Computed values

Task: estimate the non-SCC DFTB (tight binding) result for 4H-SiC (P63mc) (-2.4% biaxial strain in the (0001) plane).
Answer: mean atomic volume 10.1 Å^3/atom
Experiment gives unstrained SiC (R3m) a volume of 10.36 Å³/atom (diffraction).

Task: estimate the r²SCAN result for Ti2SiGe3 (Pc).
Answer: electronic DOS in a window of about ±0.4 eV centered on the Fermi energy 0.333 states/eV per atom and ΔE vs. C2 order -3.942 meV/atom

Q: What does AM05 give for SnSi<sub>5</sub> (P-6m2, #187) (same cell size and shape as GeSi<sub>5</sub>)?
A: The electronic DOS in a window of about ±0.4 eV centered on the Fermi energy is 0.117 states/eV per atom.

Task: estimate the GGA-PBE result for LuGa2AlO6 (R3) (R3 order with 100% unlike pairs).
Answer: mean atomic volume 10.6 Å^3/atom